Simulation summary

compound, symmetry, experiment, method, mean atomic volume [Å^3/atom]
Be2 Cs2 O8 P2, C2/m, Be2 Cs2 O8 P2 (Pnma): volume = 14.15 Å³/atom (diffraction), r²SCAN+rVV10, 14
C2 Ir1 N2 Zn1, Cmcm, -, DFT (r2SCAN), 16
CoTeO3, R-3, -, r²SCAN+U, 16
Cl9 Cs3 Zr2, P6₃/mmc, -, r²SCAN+rVV10, 30